B₂O₃ in P4₂/mnm, no. 136
functional: r²SCAN
average volume per atom: 8 Å³/atom
measured: B2O3 (P3121): volume = 9.05 Å³/atom (diffraction)

Pb₃In₄Na in P-6m2, no. 187
functional: r²SCAN
average volume per atom: 28 Å³/atom

KSbS2 in C2/c
functional: r²SCAN
average volume per atom: 30 Å³/atom

SrCaTi2O6 in Cmcm
functional: r²SCAN+rVV10
average volume per atom: 11 Å³/atom

GeCl₂ in Pnma, no. 62
functional: r²SCAN+rVV10
average volume per atom: 25 Å³/atom

Cd₃Si₆P₈ in P4₃32, no. 212
functional: r²SCAN+rVV10
average volume per atom: 21 Å³/atom

AuZrHf in I4mm, no. 107
functional: r²SCAN
average volume per atom: 21 Å³/atom

Hg₂P₂Se₆ in P-1, no. 2
functional: r²SCAN+rVV10
average volume per atom: 27 Å³/atom
measured: Hg2P2Se6 (C2/c): volume = 25.06 Å³/atom (diffraction)